formula & symmetry & case & functional & mean atomic volume [Å³/atom] & measured \\
\hline
Ni2AuZn & P4/mmm & at 5 GPa & DFT (LDA) & 12.0 & - \\
cubic NiMn$_{3}$ & Pm$\bar{3}$n & - & DFT (r2SCAN) & 10.4 & - \\
hcp Cu & - & - & MEAM (force field) & 11.8 & Cu (Fm-3m): volume = 11.60 Å³/atom (diffraction) \\
tetragonal Ru$_{3}$V$_{5}$ & P4/mmm & - & PET-OMat-S (machine-learned potential) & 13.5 & - \\
WMo2Ge2Si4 & C2/m & - & DFT (r2SCAN) & 13.9 & - \\
beta-PtTi & - & - & DFT-PBEsol & 15.5 & volume = 16.26 Å³/atom (diffraction) \\
Na2TlPO4 & I-42m & - & DFT-PBEsol & 14.4 & - \\
ZrScCu & P4/nmm & - & DFT-PBEsol & 18.9 & - \\
V2Ni2Au & P4/mbm & - & DFT-PBEsol & 12.7 & - \\
tetragonal In$_{2}$Cu$_{9}$Ge & P4/mmm & +2% biaxial strain in the (110) plane & PET-OMAD-S (machine-learned potential) & 13.4 & - \\
NaInMoF6 & P312 & - & PET-OMat-S (machine-learned potential) & 19.0 & - \\
La2HfRh4Ge3 & P-4m2 & -1% biaxial strain in the (100) plane & DFT (r2SCAN) & 19.0 & - \\